When MgSnN2 in P3m1, No. 156 (at 8 GPa) is calculated with MACE-MPA-0 (machine-learned potential) (remark: without LO-TO splitting), the top zone-centre optical mode is 661 1/cm. When ordered Ta0.5Nb0.5MoP2 in Amm2, No. 38 (+3% biaxial strain in the (001) plane, other dimensions held) is calculated with DFT (r2SCAN), the mean nearest-neighbor separation is 2.527 Å, the shortest Nb–neighbor distance in the first coordination shell is 2.563 Å and the first-shell Nb bond distance (max.) is 2.581 Å. When zinc-blende CdTe in F-43m (on the lattice of HgTe) is calculated with DFT (PBEsol) (remark: without LO-TO splitting), the top zone-centre optical mode is 140 1/cm. Experiment gives unstrained CdTe (F-43m) a highest zone-centre phonon of 141 cm⁻¹ (Raman scattering). When GeCdZn2O4 in Pm, No. 6 is calculated with optB88-vdW, the E_f is -1.5 eV per atom.